First-principles data

crystal  symmetry  system  expt.  functional  remark  result
β-Ge3N4  P63/m  +2.4% uniaxial strain along [0001]  -  DFT-PBEsol  -  hole conductivity effective mass (directional harmonic mean) 1.336 m_0
ordered LiTa0.5Nb0.5O3  R3  +2% [0001] uniaxial strain  -  HSE06@PBE  -  computed electronic band gap 5.4 eV
ordered MgS0.25Se0.25Te0.5  Cm  -  -  PET-OMAD-S (machine-learned potential)  -  volume per atom 28 Å³/atom
Ba2O3Sr  P-3m1  -  -  PW91  -  volume per atom 20 Å³/atom
B2Mo3NiRu4  P4/mbm  -  -  DFT-PBE  -  net magnetic moment μ 0.0 Bohr magnetons per atom
Ti3Si3N8  P-6  -  -  PET-OMat-S+D3(BJ) (machine-learned potential)  -  ΔEf -1.2 eV per atom
BiGaIn2Se6  R3  -  -  DFT-PBE  -  volume per atom 27 Å³/atom
ordered Hg0.5Zn0.5Se  P3m1  +1.5% shear deformation between [11-20] and [1-100]  -  MACE-MPA-0+D3(BJ) (machine-learned potential)  -  energy difference ΔE with respect to the unstrained lattice 0.231 meV atom⁻¹; shear component of the stress tensor 0.192 GPa
nickel orthotellurate  R3  AFM stacking of FM (10-10) layers  Ni3TeO6 (R3): ordered moment = 1.93 μB (for Ni, taken as equal on the three Ni sites, at 1.5 K, by neutron diffraction, on a powder)  hybrid DFT (HSE06)  -  largest atomic spin magnetic moment 1.735 Bohr magnetons
P2Ru2Y  I4/mmm  uniaxial strain ∥ [001]: +2%, transverse dimensions constant  -  PET-OMat-S (machine-learned potential)  -  energy difference ΔE with respect to the unstrained lattice 4.168 meV atom⁻¹; σ (uniaxial, tension positive) 3.762 GPa
CdCo2Al2O7  C2/c  -  -  PBE+U  -  volume per atom 13 Å³/atom
Cs2Sn2Br3I3  Pmmm  -  -  DFT-PBE  -  hole conductivity effective mass (directional harmonic mean) 0.057 m_0
zirconium dioxide  Pbcn  -  ZrO2 (monoclinic, P21/c): formation enthalpy = -1094.3 kJ/mol (298 K)  SevenNet-l3i5 (machine-learned potential)  -  ΔEf -3.3 eV per atom
C54 TiSi2  Fddd  +3% biaxial strain in the (010) plane  -  DFT-PBE  -  distance from Ti to its farthest first-shell neighbor 2.815 Å; strain along the (010) plane normal -0.471 %
Ge2N2O  Cmc21  -  volume = 13.68 Å³/atom (diffraction)  DFT-PBEsol  -  volume per atom 14 Å³/atom
HfSb2SrTe2  P4mm  -  -  DFT-PBEsol  doubtful  single-crystal elastic constant C44 26.38 GPa; Poisson's ratio νH in the Hill approximation 0.263; polycrystalline longitudinal sound velocity 3.670 km s⁻¹; S-wave velocity of the polycrystalline material 2.081 km s⁻¹; Debye temperature derived from elastic moduli 227.9 K
Ga4N6ScY  Cm  -  -  GW (G0W0 from PBE)  -  computed electronic band gap 3.7 eV
PbF4  I4/mmm  at 8 GPa  -  vdW-DF-cx  -  computed lowest direct band-gap energy E_dir 1.271 eV
zincblende cadmium telluride  -  -  band gap = 1.5 eV (bulk)  HSE03  -  computed electronic band gap 1.4 eV
ordered HfGe0.5Si0.5O4  P3m1  -  -  DFT-PBE  -  CBM effective mass 0.60 m_0
antimony triselenide  -  freestanding sheet  -  DFT (LDA)  -  VBM depth below vacuum 5.3 eV
ordered Zr0.5Ti0.5PdSi2  Pm  -2% (100) biaxial strain  -  DFT-PBEsol  -  N(E) within ~0.2 eV of EF 0.316 states/eV per atom; energy difference ΔE with respect to the unstrained lattice 7.271 meV atom⁻¹; average in-plane stress (tensile positive) -3.678 GPa
silica  Cmcm  -0.5% (100) biaxial strain  SiO2 (amorphous): electron mass = 0.5 m_e (film, tunnelling effective mass, thermally grown thin oxide, Fowler-Nordheim tunnelling)  DFT (r2SCAN)  -  CBM effective mass 0.63 m_0
MgGa2N2F2  F-43m  -  -  DFT (r2SCAN)  -  volume per atom 12 Å³/atom
rocksalt tin monosulfide  -  -  volume = 24.39 Å³/atom (diffraction)  CHGNet 0.3.0 (machine-learned potential)  -  volume per atom 25 Å³/atom
AlAs2Ga2P  P3m1  +1.2% [0001] uniaxial strain  -  DFT-PBE  -  length of lattice vector a 3.996 Å; cell length c 9.917 Å; crystal density 4.204 g/cm3; average nearest-neighbor distance ⟨dNN⟩ 2.439 Å; shortest As nearest-neighbour distance 2.463 Å; distance from As to its farthest first-shell neighbor 2.502 Å
K2NiF4-type strontium orthostannate  I4/mmm  -1% (100) biaxial strain  -  PET-OMAD-S (machine-learned potential)  -  volume per atom 15 Å³/atom
sodium chromite  C2/m  +2.25% shear deformation between [010] and [001]  -  DFT-PBE  -  largest atomic spin magnetic moment 2.733 Bohr magnetons; energy difference ΔE with respect to the unstrained lattice 0.923 meV atom⁻¹; shear component of the stress tensor 1.264 GPa
ordered NaTa0.5Nb0.5Se3  R3  -  -  WC  -  computed electronic band gap 0.7 eV
Bi3SbSeTe5  Cm  -  -  PBE+D3(BJ)  -  shortest Se nearest-neighbour distance 2.767 Å; distance from Se to its farthest first-shell neighbor 2.928 Å
PdTi  R-3m  -  -  DFT-PBE  -  average electron speed at the Fermi level 3.038 10⁵ m/s; total energy with respect to the CsCl structure type 100.4 meV atom⁻¹
fcc aluminum  -  -  -  revPBE  -  N(E) within ~0.2 eV of EF 0.410 states/eV per atom; average electron speed at the Fermi level 14.27 10⁵ m/s